Calculated properties

Formula & Space group & Case & experiment & Method & Result \\
\hline
MgAl2S4 & Pnma & - & a = 12.511, b = 7.22, c = 5.921 Å (diffraction, on the paper's own axes) & DFT (PBEsol) & unit-cell edge length a 12.48 Å; lattice parameter b 7.194 Å; lattice constant c 5.909 Å \\
GaP & - & thin film exposing the (110) face, film thickness ~10 Å & - & DFT (PBEsol) & unit-cell edge length a 3.844 Å; lattice parameter b 5.437 Å; average nearest-neighbor distance ⟨d$_{NN}$⟩ 2.336 Å; thickness t measured between outermost atomic centres 8.103 Å \\
VTiSi$_4$ & Amm2 & - & - & DFT (PBE) & unit-cell edge length a 3.568 Å; lattice parameter b 3.485 Å; lattice constant c 13.23 Å; density 4.261 g/cm³; average nearest-neighbor distance ⟨d$_{NN}$⟩ 2.484 Å; closest atom–atom distance 2.397 Å \\
AlTaO4 & Pbcn & - & a = 4.473, b = 11.308, c = 4.775 Å (diffraction, on the paper's own axes), density = 7.47 g/cm³ (alumotantite) & DFT (PBEsol) & unit-cell edge length a 4.474 Å; lattice parameter b 11.30 Å; lattice constant c 4.767 Å; density 7.496 g/cm³; average nearest-neighbor distance ⟨d$_{NN}$⟩ 1.892 Å; closest atom–atom distance 1.879 Å \\